At the PET-OMat-S (machine-learned potential) level, Al2BN3 (P3m1) (at 2 GPa) shows a V/N of 9.1 Å³ per atom.
At the DFT (PBEsol) level, ordered In0.5Al0.5N (Pna21, orthorhombic) shows a calculated smallest direct gap of 1.605 eV. As measured, In0.5Al0.5N (alloy, wurtzite, P63mc) has an optical gap of 2.56 eV (film, sputtered on sapphire, degenerate n-type 10^20-10^21 cm-3, Burstein-Moss shifted).
According to GLLB-SC, defect chalcopyrite Ga2HgSe4 (I-4, tetragonal) has a calculated smallest direct gap of 1.843 eV. In experiments on Ga2HgSe4 (I-4), the smallest direct gap is 1.95 eV (thiogallate, 300 K, optical).
According to DFT (PBEsol), Sc3LiNa2S6 (P2/m, monoclinic) (at 10 GPa) has a calculated bandgap energy of 0.00 eV.
According to MACE-MPA-0 (machine-learned potential), TaNb2HfC3 (R3m) has a frequency of the lowest Γ-point optical mode (negative values denote imaginary frequencies) of 71.83 cm^-1.
At the DFT (PBEsol) level, rock-salt SmO (at 12 GPa) shows a magnetic moment per atom of 2.90 Bohr magnetons per atom.
At the LAK level, SnMn3 (P63/mmc, hexagonal) (no spin) shows a density of states N(E) averaged over approximately E_F ± 0.2 eV of 2.346 states/eV per atom and an energy relative to the FM-initialized state of 1611 meV per Mn atom.
According to hybrid DFT (HSE06), ordered Al0.5Ga0.5N (P3m1, trigonal) has a calculated smallest direct gap of 4.085 eV.
At the rVV10 level, rutile-type WO2 (at 2.5 GPa) shows a V/N of 11.4 Å³ per atom. Experiment gives WO2 (P21/c) at ambient pressure a volume of 11.09 Å³/atom (diffraction).
According to DFT (PBE), ZnSe (+3% biaxial strain in the (001) plane) has a V/N of 24.5 Å³ per atom. As measured, unstrained ZnSe (F-43m) has a volume of 22.76 Å³/atom (diffraction).
According to DFT (PBE), Fe5Co2PdNi2 (P4/mmm) has a calculated bandgap energy of 0.00 eV.
At the DFT (PBEsol) level, half-Heusler FeTaSb (-1% biaxial strain in the (001) plane) shows a calculated smallest direct gap of 1.537 eV.
At the PET-OMat-S (machine-learned potential) level, La2CdP2Te (P-6m2, hexagonal) shows a frequency of the lowest Γ-point optical mode (negative values denote imaginary frequencies) of 36.76 cm^-1.
According to PET-OMAD-S+D3(BJ) (machine-learned potential), Hf3GeO8 (Pmm2, orthorhombic) (at 6 GPa) has a V/N of 10.3 Å³ per atom.
At the DFT (r2SCAN) level, GaCu2ScO4 (P-3m1, trigonal) (at 12 GPa) shows a V/N of 11.0 Å³ per atom.
At the GW (G0W0 from PBE) level, 3R-MoTe2 shows a calculated smallest direct gap of 1.392 eV. In the lab, MoTe2 (P63/mmc) shows a smallest direct gap of 1.06 eV (roughly, as the A exciton's energy, at an unstated temperature, by spectroscopic ellipsometry, on exfoliated multilayer flakes).
According to DFT (PBE), ordered Zr0.25Hf0.75Si (Pm, monoclinic) has a V/N of 17.4 Å³ per atom.
At the MACE-MPA-0 (machine-learned potential) level, TaGaCGe (P3m1, trigonal) shows a frequency of the lowest Γ-point optical mode (negative values denote imaginary frequencies) of 31.89 cm^-1.
At the DFT (PBE) level, InScAl6N8 (R-3m, rhombohedral) (+1% biaxial strain in the (0001) plane) shows a (0001) out-of-plane strain of -0.253 %.
According to DFT (PBE), MgSnN2 (R3m) (+1% uniaxial strain along [0001]) has a strain energy of 0.847 meV per atom and a longitudinal stress in uniaxial tension (+) or compression (−) of 1.952 GPa.
At the HSE06@PBE level, Rb4GeS4 (P-43m, cubic) (-3% biaxial strain in the (001) plane) shows a calculated smallest direct gap of 3.518 eV.
According to DFT (PBE), LiPbI3 (Pm-3m) has a frequency of the lowest Γ-point optical mode (negative values denote imaginary frequencies) of -145.1 cm^-1 and a linear birefringence (e-ray index minus o-ray index) of 0.000.
At the DFT (r2SCAN) level, ordered Ga0.5Al0.5P (Cm, monoclinic) shows an E_rel (reference: Cm ordering, 44% unlike pairs) of 0.546 meV per atom.
At the DFT (LDA) level, a sheet of HfZrSe4 (remark: without LO-TO splitting) shows a maximum zone-center phonon frequency (no LO-TO splitting) of 248 cm^-1.
According to SevenNet-0 (machine-learned potential), ZnZr4GeC2 (P-6m2, hexagonal) (-1.2% uniaxial strain along [11-20]) has a V/N of 17.0 Å³ per atom.
According to PET-MAD-S 1.6 (machine-learned potential), Sc2YN3 (P-3m1, trigonal) has a V/N of 12.4 Å³ per atom.
According to PET-OMAD-S+D3(BJ) (machine-learned potential), ZrBaO3 (P4mm, tetragonal) (at 8 GPa) has a frequency of the lowest Γ-point optical mode (negative values denote imaginary frequencies) of 116.9 cm^-1.
According to DFT (PBE), NaCl-type CdS has a bulk modulus B_0 of 73 GPa. In experiments on CdS (P63mc), the bulk modulus is 62 GPa.
According to revPBE, TaScBa2O6 (P4/mmm, tetragonal) has a calculated bandgap energy of 1.14 eV. Experimentally, TaScBa2O6 (Fm-3m) has a band gap of 4.66 eV (powder, diffuse reflectance).
At the HSE06@PBE level, ordered Hf0.5Zr0.5S2 (P-3m1, trigonal) (-1.5% uniaxial strain along [1-100]) shows a calculated smallest direct gap of 2.530 eV.
According to DFT (PBEsol), Bi2Co2BaO (P4/mmm, tetragonal) (-2.25% biaxial strain in the (001) plane, other dimensions held) has a magnetic moment per atom of 0.49 Bohr magnetons per atom.
At the DFT (PBEsol) level, Ni2Cu3Al3 (P4mm) shows a V/N of 12.2 Å³ per atom.